Computed values

crystal, space group, theory, formation enthalpy [eV/atom], measured
In2Zr, "I41/amd, #141", r²SCAN, -0.40, "formation enthalpy = -114.6 kJ/mol (298 K, drop solution calorimetry in liquid aluminium)"
Be3Ti4N6, P-6m2, r²SCAN, -1.60, -
WHgS2, "P-3m1, #164", r2SCAN+rVV10, -0.67, -
La2BiOF, I-4m2, r²SCAN, -2.95, -
SnIn2Se, "I-42d, #122", HSE, -0.27, -
Bi2Ac, "C2/m, #12", r2SCAN+rVV10, -0.86, -
Bi2Ba3O, "Pbam, #55", r2SCAN+rVV10, -1.69, -
Ag3YOCl4, "P4/nmm, #129", r²SCAN, -1.56, -
MgAuZn2, F-43m, r²SCAN, -0.24, -
Sc3CaO5, "Cmcm, #63", r²SCAN, -3.57, -
BaK4Cs, "P-3m1, #164", r²SCAN, 0.04, -
PdScHo, "Pnma, #62", r²SCAN, -0.68, -